First-principles data

Within r²SCAN+D3(BJ), AsBrS (P2₁/m, No. 11) is found to have a calculated electronic band gap of 1.43 eV. Experimentally, AsBrS (phase not stated) has a band gap of 2.5 eV (temperature dependence of conductivity).
AsSU (I4/mmm, No. 139) was studied in HSE06, where its calculated electronic band gap equals 0.00 eV. In experiments on AsSU (P4/nmm), the band gap is 0 eV (a metal, no gap).
Within HSE06, Au₂Br₄KRb₅ (C2/m, No. 12) is found to have a calculated electronic band gap of 3.78 eV.
Within HSE06, the (110) surface plane of AsFe₂Ni (I-4, No. 82) (12.9 Å thin film) is found to have a calculated electronic band gap of 0.00 eV.
The (11-20) surface plane of Cd₂P₂Ra (P-3m1, No. 164) (4.4 Å thin film) was studied in N12-SX, where its calculated electronic band gap equals 1.62 eV.
Within LDA, the (110) surface plane of PdS₈Ti₄ (I-4m2, No. 119) (9.9 Å thin film) is found to have a calculated electronic band gap of 0.00 eV.
A sheet of Ga2SeS (P2/m) (1 layer) was studied in rVV10, where its calculated electronic band gap equals 1.71 eV.
Within HSE06, the (11-20) surface plane of Ni₃PtSc₄ (R-3m, No. 166) (11.2 Å thin film) is found to have a calculated electronic band gap of 0.00 eV.
Within HSE06, the (001) surface plane of GaTi₂ (Cmcm, No. 63) (9.1 Å thin film) is found to have a calculated electronic band gap of 0.00 eV.
The (100) surface plane of BaNOY (Pca2₁, No. 29) (7.1 Å thin film) was studied in HISS, where its calculated electronic band gap equals 2.10 eV.
The (001) surface plane of Fe₂Ir (C2/m, No. 12) (17.5 Å thin film) was studied in r²SCAN+rVV10, where its calculated electronic band gap equals 0.00 eV.
Within HSE12s, BaBr₂H₄O₂ (C2/c, No. 15) is found to have a calculated electronic band gap of 5.77 eV.
Within HISS+SOC, Al₃RhRu₂ (P4/mmm, No. 123) is found to have a calculated electronic band gap of 0.00 eV.
Within HISS, the (110) surface plane of AgCd₂Ce (Fm-3m, No. 225) (5.0 Å thin film) is found to have a calculated electronic band gap of 0.00 eV.
Within GGA-PBEsol, BeS₃Zn₂ (Imm2, No. 44) is found to have a calculated electronic band gap of 2.87 eV.
The (001) surface plane of Ga₆Ti₅V (Immm, No. 71) (17.5 Å thin film) was studied in HSE06, where its calculated electronic band gap equals 0.00 eV.
The (100) surface plane of ordered Ge₀.₅Si₀.₅C (Ama2, No. 40) (7.9 Å thin film) was studied in HSE06, where its calculated electronic band gap equals 0.40 eV.
Within r²SCAN, Ag3Sc2AlO6 (C2/m) is found to have a calculated electronic band gap of 2.27 eV.
Within GGA-PBEsol, the (100) surface of LaMnSi (P4/nmm) (10.0 Å film) is found to have a calculated electronic band gap of 0.00 eV.
The (001) surface plane of CoCr₂ (I4/mmm, No. 139) (11.1 Å thin film) was studied in HSE06, where its calculated electronic band gap equals 0.00 eV.
The (110) surface of V2CrMn (Fm-3m) (4.0 Å film) was studied in HSE06, where its calculated electronic band gap equals 0.00 eV.
As₅Cu₈La₄P (C2, No. 5) was studied in GGA-PBEsol, where its calculated electronic band gap equals 0.00 eV.
Within GGA-PBEsol, the (110) surface plane of As₂BaCdSr (Cmc2₁, No. 36) (8.7 Å thin film) is found to have a calculated electronic band gap of 0.76 eV.
Within HSE03, AgInO₈Se₂ (C2/m, No. 12) is found to have a calculated electronic band gap of 2.38 eV.